First-principles data

Compound & Space group & Case & Functional & Calculated energy band gap [eV] & measured \\
\hline
Rb$_{4}$HfSe$_{4}$ & P$\bar{4}$3m & - & DFT (r2SCAN) & 3.17 & - \\
wurtzite AlN & - & - & WC & 4.02 & band gap = 6.1 eV \\
chalcopyrite AgAlTe$_{2}$ & - & +2.25% biaxial strain in the (001) plane, other dimensions held & PW91 & 0.85 & unstrained AgAlTe2 (I-42d): band gap = 2.35 eV \\
Fe$_{2}$Ni & I4/mmm & - & DFT (PBE) & 0.00 & - \\
LaMnAsO & P4/nmm & at 4 GPa & hybrid DFT (HSE06) & 1.59 & LaMnAsO (tetragonal, P4/nmm) at ambient pressure: band gap = 1.07 eV (ceramic, DC resistivity) \\
Ga4SnO8 & C2/m & - & DFT (PBE) & 1.87 & - \\
ZrWMo2N4 & P2/m & -1.5% uniaxial strain along [010] & DFT (PBEsol) & 0.00 & - \\
H4MgZnO4 & C2/m & +1.5% uniaxial strain along [010] & PBE+D3(BJ) & 3.04 & - \\
Bi$_{2}$Sb$_{4}$Se$_{3}$Te$_{6}$ & - & nanosheet, +4% biaxial strain in its plane & DFT (PBEsol) & 0.27 & - \\
Pb$_{2}$AlNbO$_{6}$ & Pmm2 & - & hybrid DFT (HSE06) & 2.29 & - \\
Pt$_{3}$Zn$_{3}$Sn$_{2}$ & Pmm2 & -2% uniaxial strain along [100] & DFT (LDA) & 0.00 & - \\
HfO$_{2}$ & P4$_{2}$/mnm & on the lattice of IrO2 & HSEsol & 6.12 & unstrained HfO2 (phase not stated): band gap = 5.9 eV \\
LuNi2B2C & I4/mmm & at 6 GPa & DFT (PBEsol) & 0.00 & LuNi2B2C (I4/mmm) at ambient pressure: band gap = 0 eV (a metal, no gap) \\
VNbSe4 & P-6m2 & +1.6% biaxial strain in the (0001) plane, other dimensions held & DFT (LDA) & 0.00 & - \\
zinc-blende HfC & F$\bar{4}$3m & - & MS2 & 0.37 & - \\
YVO3 & Imma & - & DFT (PBE) & 0.00 & YVO3 (orthorhombic perovskite, G-type spin and C-type orbital order, Pnma): band gap = 1.5 eV (single crystal, 10 K, reflectivity with Kramers-Kronig analysis) \\